First-principles data

We ran DFT (PBE) on vacancy-ordered double perovskite Rb2SeBr6 [Fm-3m] (on the lattice of K2SeBr6) and found that its mean distance to the nearest neighbour is 2.861 Å and its mean distance from the Rb site to its 12 nearest neighbours is 3.774 Å.

We ran HSE06@PBE on trigonal Mo2SSeTe2 [No. 156] and found that its computed smallest direct gap is 1.379 eV.

We ran DFT (PBEsol) on orthorhombic Ga8PAs6Sb [No. 25] and found that its computed band gap is 0.3 eV.

We ran DFT (PBEsol) on ZrNi [P4/nmm] (at 7.5 GPa) and found that its density of states within about 0.2 eV of the Fermi level is 0.950 states/eV per atom.

When tetragonal NbNO [No. 109] ((001)-plane biaxial strain: +1.5%) is calculated with PET-MAD-S 1.6 (machine-learned potential), the volume is 13 Å³/atom. In experiments on unstrained NbNO (P21/c), the volume is 10.65 Å³/atom (diffraction).

We ran DFT (PBEsol) on trigonal InGaPAs [No. 156] (uniaxial ε_[0001] = -3%, ε⊥ = 0) and found that its energy relative to the unstrained cell is 10.39 meV/atom and its uniaxial stress, positive in tension is -4.617 GPa.

When rhombohedral GaAlAsSb [No. 160] ((0001)-plane biaxial strain: +1.6%) is calculated with DFT (PBEsol) (remark: without LO-TO splitting), the highest zone-center phonon is 348 cm-1.

We ran DFT (PBEsol) on rhombohedral Sb [R-3m] (+0.5% biaxial strain in the (0001) plane) and found that its lattice constant a is 4.348 Å, its lattice constant c is 11.00 Å, its density is 6.737 g/cm³, its mean distance to the nearest neighbour is 2.937 Å, its shortest distance from Sb to its first shell of neighbours is 2.937 Å and its longest distance from Sb to its first shell of neighbours is 3.300 Å. In experiments on unstrained Sb (trigonal, R-3m), a = 4.307, c = 11.273 Å. In experiments on unstrained Sb (α, R-3m), the density is 6.68 g/cm³.

When rhombohedral TlYS2 [No. 166] is calculated with GW (G0W0@PBEsol), the computed smallest direct gap is 3.355 eV.

We ran DFT (PBEsol) on PdNiSi2 [Pmc21] (on the lattice of CoNiSi2) and found that its mean distance to the nearest neighbour is 2.253 Å and its mean distance from the Pd site to its 6 nearest neighbours is 2.410 Å.

When cubic LiW2O4 [No. 227] is calculated with DFT (PBEsol), the lattice constant a is 8.300 Å, the density is 10.19 g/cm³, the mean distance to the nearest neighbour is 1.869 Å, the shortest distance from O to its first shell of neighbours is 1.783 Å and the longest distance from O to its first shell of neighbours is 1.783 Å.

We ran rev-vdW-DF2 on monoclinic ordered PbS0.375Se0.625 [No. 6] ((001)-plane biaxial strain: +1.6%) and found that its computed smallest direct gap is 0.447 eV.

We ran DFT (r2SCAN) on WMoS6 [P21] (remark: doubtful: it includes the strain energy of another functional's geometry) and found that its formation energy is -0.4 eV/atom.

We ran DFT (PBE) on Co2NiSi6 [I4/mmm] (+1.6% biaxial strain in the (110) plane) and found that its volume is 13 Å³/atom.

We ran DFT (PBE) on RuCo [Pm-3m] and found that its volume is 12 Å³/atom.

When monoclinic ordered Sn0.75Ge0.25 [No. 15] ((001)-plane biaxial strain: -3.6%) is calculated with MACE-MPA-0 (machine-learned potential), the energy relative to the unstrained cell is 14.47 meV/atom and the mean in-plane stress, positive in tension is -2.523 GPa.

We ran PET-OMat-S (machine-learned potential) on alpha-quartz germanium(IV) oxide [No. 154] (at a pressure of 1.5 GPa) and found that its volume is 14 Å³/atom. In experiments on GeO2 (P3121) at ambient pressure, the volume is 13.54 Å³/atom (298 K, diffraction).

We ran PBE+D3(BJ) on trigonal ordered PtS0.5Se1.5 [No. 164] (P-3m1 ordered phase, 25% dissimilar pairs) and found that its lattice constant a is 3.723 Å, its lattice constant c is 19.10 Å, its density is 9.552 g/cm³ and its mean distance to the nearest neighbour is 2.489 Å.

When trigonal HfSSe [No. 164] (P-3m1 ordered phase, 38% dissimilar pairs) is calculated with r2SCAN+D3(BJ), the energy relative to the P3m1 order with 25% unlike pairs is 0.119 meV/atom.

When hexagonal GaAlBP3 [No. 186] is calculated with PBE+D3(BJ), the density of states within about 0.4 eV of the Fermi level is 0.339 states/eV per atom.

When L12 ScIr3 [No. 221] is calculated with revPBE, the density of states within about 0.2 eV of the Fermi level is 1.053 states/eV per atom and the mean Fermi velocity is 3.982 10⁵ m/s.

We ran PET-OMat-S (machine-learned potential) on orthorhombic AuTe2Cl [No. 63] (+0.5% strain applied along the [100] axis) and found that its volume is 28 Å³/atom. Measurements on unstrained AuTe2Cl (Cmcm) find a volume of 26.16 Å³/atom (diffraction).

When rhombohedral LaYAl2O6 [No. 155] ((0001)-plane biaxial strain: -1.2%) is calculated with PBE0@PBE, the computed band gap is 7.3 eV.

We ran DFT-LDA on cubic Ag3CdNiSe4 [No. 215] (+1% strain applied along the [001] axis) and found that its density of states within about 0.2 eV of the Fermi level is 0.801 states/eV per atom, its spin polarisation near the Fermi level is 0.24 % and its largest spin moment on one atom is 0.258 μB.